{"compound": "Zr3Ta2C5", "space_group": "R-3m", "system": "(100) surface, 11.2 Å film", "method": "r²SCAN", "remark": "doubtful: it includes the strain energy of another functional's geometry", "surface formation energy [J/m^2]": 4.26}
{"compound": "Pt5Cu3Al2", "space_group": "C2/m", "system": "Zn substituting for Pt (next to 2 Al, 4 Cu and 6 Pt), 20% Zn", "method": "PBE", "density of electronic states g(E) within roughly 0.4 eV on either side of the Fermi level [states/eV per atom]": 0.473}
{"compound": "Fe2Ni", "space_group": "P-3m1", "method": "PET-OMat-S (machine-learned potential)", "atomic volume [Å³ per atom]": 11.4}
{"compound": "BiSbSe2Te", "system": "neutral Se-site vacancy (next to 2 Bi and 1 Sb) in a sheet, 20-atom host supercell, chemical potentials taken from the elemental phases", "method": "PBEsol", "formation energy [eV]": 1.36}
{"compound": "rock-salt scandium nitride", "space_group": "Fm-3m", "method": "PBEsol", "remark": "doubtful: it includes the strain energy of another functional's geometry", "enthalpy of formation [eV atom⁻¹]": -2.08, "observed": "formation enthalpy -285 kJ/mol (298 K)"}
{"compound": "K3B2Nb3O12", "space_group": "P-62m", "system": "neutral B vacancy, 40-atom cell", "method": "PBE", "avg. 1NN radial relaxation around the defect (+ outward, − inward) [Å]": 0.249, "maximum displacement of a host atom from its unrelaxed position [Å]": 0.434}
{"compound": "Hg2Zn2SeSTe2", "space_group": "Pm", "method": "PET-MAD-S 1.6 (machine-learned potential)", "maximum zone-centre vibrational frequency of the computational cell [cm-1]": 287.6, "energy of mixing ΔE_mix (reference states: HgZnSTe and HgZnSeTe, both in space group R3m) [meV atom⁻¹]": 0.511}
{"compound": "Co2Sb", "space_group": "P4/nmm", "system": "(100) surface, 5.6 Å film", "method": "PBEsol", "density of electronic states g(E) within roughly 0.2 eV on either side of the Fermi level [states/eV per atom]": 1.265, "spin polarisation of the electronic states near the Fermi level [%]": -52.45, "largest single-site spin moment (m_max) [μB]": 1.391}
{"compound": "LuScNi2Sb2", "space_group": "R3m", "system": "(11-20) surface, 4.3 Å thick", "method": "r²SCAN", "remark": "doubtful: it includes the strain energy of another functional's geometry", "surface formation energy [J/m^2]": 1.39}
{"compound": "ordered Ge0.5Si0.5O2", "space_group": "Pmn2_1", "system": "(100) surface, 7.0 Å thick", "method": "PBE", "EA [eV]": 5.78}
{"compound": "2H-WTe2", "space_group": "P63/mmc", "system": "sheet, 1 layer", "method": "rev-vdW-DF2", "E_vac − E_VBM [eV]": 4.87}
{"compound": "alpha-quartz germania", "method": "rev-vdW-DF2", "atomic volume [Å³ per atom]": 13.5, "observed": "volume 13.54 Å³/atom (298 K, diffraction)"}
{"compound": "AuGaO3", "space_group": "Cc", "method": "PBEsol", "atomic volume [Å³ per atom]": 11.8}
{"compound": "rhombohedral LAO", "method": "PBE", "atomic volume [Å³ per atom]": 11.2, "observed": "volume 10.85 Å³/atom (diffraction)"}
{"compound": "ordered Hf0.75Zr0.25O2", "space_group": "P1", "method": "MACE-MPA-0 (machine-learned potential)", "polycrystalline transverse sound velocity [km/s]": 3.310, "Debye temperature from elastic wave velocities [K]": 488.4}
{"compound": "rock-salt indium nitride", "space_group": "Fm-3m", "system": "(110) surface, 4.9 Å thick", "method": "MACE-MPA-0 (machine-learned potential)", "surface formation energy [J/m^2]": 1.56}
{"compound": "In2GaAlP4", "space_group": "Cm", "system": "(010) surface, 6.0 Å thick", "method": "PBEsol", "E_vac − E_VBM [eV]": 5.41}
{"compound": "W2S3Se", "space_group": "P3m1", "method": "PBE+D3(BJ)", "atomic volume [Å³ per atom]": 18.0}
{"compound": "Al3PAs2", "space_group": "P3m1", "system": "(11-20) surface, 4.0 Å film", "method": "optB88-vdW", "calculated bandgap energy [eV]": 2.17}
{"compound": "InBAlAs3", "space_group": "Imm2", "system": "(100) surface, 5.7 Å thick", "method": "PET-OMat-S (machine-learned potential)", "surface formation energy [J/m^2]": 0.57}
{"compound": "ThCd2", "space_group": "P6/mmm", "system": "(11-20) surface, 10.0 Å thick", "method": "r²SCAN", "electron work function [eV]": 3.94}
{"compound": "ordered GaTe0.5Se0.5", "space_group": "P3m1", "system": "two-dimensional (2D) nanosheet, 3-layer-thick film", "method": "HSE06@PBE", "remark": "doubtful", "E_vac − E_VBM [eV]": 5.49}
{"compound": "zinc-blende GaN", "space_group": "F-43m", "system": "(110) surface, 9.5 Å film", "method": "PBEsol", "calculated bandgap energy [eV]": 1.60, "observed": "bulk GaN (zincblende, F-43m): band gap 3.28 eV"}
{"compound": "Sb2PS2", "space_group": "C2/m", "method": "PET-OMAD-S (machine-learned potential)", "shear modulus (VRH average) [GPa]": 24.88, "VRH-averaged elastic modulus E [GPa]": 60.73, "maximum zone-centre vibrational frequency of the computational cell [cm-1]": 423.3}